Compound & Space group & System & Method & Result & experimental value \\
\hline
LiAuH2 & R-3m & -3% uniaxial strain along [11-20], other dimensions held & HSE & lowest zone-centre optic mode frequency (negative when imaginary) 219.8 1/cm & - \\
PbSO & #18 & - & r2SCAN+rVV10 & atomic volume 20.8 Å^3/atom & - \\
tetragonal BaMoO$_{4}$ & - & (001) biaxial strain, ε = -1.5% & PET-OMat-S (machine-learned potential) & atomic volume 17.2 Å^3/atom & unstrained BaMoO4 (I41/a): volume = 16.67 Å³/atom (298 K, diffraction) \\
AcScTeO$_{6}$ & #149 & uniaxial strain ε = +2% along [0001] & revTPSS & theoretical lowest direct bandgap 3.145 eV & - \\